Calculated properties

Task: estimate the PBE+D3(BJ) result for the (001) surface plane of MgSn2O5 (Cmcm, no. 63) (15.3 Å film).
Answer: valence band maximum below the vacuum level 6.30 eV

Q: What does DFT (PBEsol) give for the (110) surface of zinc-blende HgSe (F-43m) (6.6 Å film)?
A: The valence band maximum below the vacuum level is 5.37 eV.
In the lab, HgSe (F-43m) shows an ionisation energy of 5.8 eV (photoelectric threshold).

Task: estimate the PW91 result for the (100) surface plane of Ta2O5 (tantalum pentoxide) (Cmmm, no. 65) (7.7 Å film).
Answer: valence band maximum below the vacuum level 6.55 eV

Task: estimate the HSE06@PBE result for the (010) surface plane of high-temperature lanthanum borate (7.7 Å film).
Answer: valence band maximum below the vacuum level 7.44 eV

Q: What does PBE+D4 give for the (11-20) surface plane of ordered GaP0.5Sb0.5 (R3m, no. 160) (8.3 Å film)?
A: The valence band maximum below the vacuum level is 4.85 eV.

Task: estimate the HSE06@PBE result for the (110) surface plane of NbN (niobium nitride) (I41md, no. 109) (17.5 Å film).
Answer: valence band maximum below the vacuum level 3.01 eV

Q: What does AM05 give for the (11-20) surface plane of ilmenite cadmium metastannate (5.5 Å film)?
A: The valence band maximum below the vacuum level is 6.58 eV.

Task: estimate the DFT (PBE) result for the (100) surface plane of rutile titanium dioxide (P42/mnm, no. 136) (4.6 Å film).
Answer: valence band maximum below the vacuum level 8.03 eV
In the lab, TiO2 (P42/mnm) shows an ionisation energy of 8 eV ((110) face).

Q: What does HSE06@PBE give for the (11-20) surface of GeSi3 (R3m) (7.8 Å film, hydrogen-capped)?
A: The valence band maximum below the vacuum level is 5.01 eV.

Task: estimate the r2SCAN meta-GGA result for the (110) surface of zinc-blende AlAs (F-43m) (12.2 Å film).
Answer: valence band maximum below the vacuum level 5.63 eV
In the lab, AlAs (F-43m) shows an ionisation energy of 6 eV.

Q: What does DFT-LDA give for the (100) surface plane of anatase-type tin dioxide (I41/amd, no. 141) (8.0 Å film)?
A: The valence band maximum below the vacuum level is 7.15 eV.
Measurements on SnO2 (P42/mnm) find an ionisation energy of 7.9 eV.

Task: estimate the HSE06@PBE result for a sheet of ordered Hf0.5Zr0.5S2 (C2/m, no. 12) (2 layers).
Answer: valence band maximum below the vacuum level 6.95 eV